Within MS0, CaPtAl4 in Cmcm (remark: doubtful: it includes the strain energy of another functional's geometry) is found to have a ΔEf of -0.68 eV per atom.

The (11-20) surface plane of KBiSe₂ in R3m (8.4 Å thin film) was studied in HLE16, where its computed band gap equals 2.32 eV. Experiment gives bulk KBiSe2 (R-3m) a band gap of 1.09 eV (powder, diffuse reflectance).

A Sb-for-Hf substitution in tetragonal strontium hafnate (site fraction 1/6) was studied in HSE06 (remark: doubtful: the run may have ended in a false, metastable or unconverged electronic or spin state), where its computed widest gap in the density of states around EF equals 3.463 eV, its net spin magnetic moment per cell equals 0.000 μ_B and its maximum site-projected spin moment equals 0.000 μ_B. When undoped SrHfO3 (cubic perovskite, Pm-3m) is measured, the band gap is 6.1 eV.

A N-for-C substitution in Si₄CGe₃ in I-42m (site fraction 1/8) was studied in r²SCAN+D3(BJ) (remark: doubtful: it includes the strain energy of another functional's geometry), where its energy of substitution equals -0.07 eV.